[r2SCAN] europium indium silicide (EuIn₂Si₂) (P4mm), +2.4% axial strain in the [001] direction: theoretical band gap = 0.00 eV
[GW (G0W0 from PBE)] scandium gallium aluminum nitride (ScGaAlN₃) (P3m1): theoretical band gap = 2.59 eV
[PBE0@PBE] SnSiC2 (R3m), +0.8% biaxial strain in the (0001) plane: theoretical band gap = 2.41 eV
[r2SCAN] thortveitite-type Mn2P2O7 (C2/m): theoretical band gap = 2.86 eV
[PBEsol] ordered Mo₀.₅W₀.₅S₂ (P-6m2), +1% equibiaxial strain in (0001), other strain components zero: theoretical band gap = 0.77 eV; vs expt.: unstrained Mo0.5W0.5S2 (alloy, P63/mmc): band gap 1.4 eV (photoluminescence at ambient conditions)
[HSE06@PBE] tantalum oxide (Ta₂O₅) (C2/m), ε_biax = -1.5% in the (001) plane: theoretical band gap = 3.88 eV; vs expt.: unstrained Ta2O5 (phase not stated): band gap 3.85 eV (crystalline)
[PBE0@PBE] ordered Hf₀.₅Zr₀.₅Cl₄ (P2): theoretical band gap = 5.98 eV
[rSCAN] cesium lithium lutetium chloride (Cs₂LiLuCl₆) (R-3m), +2.4% axial strain in the [11-20] direction: theoretical band gap = 5.82 eV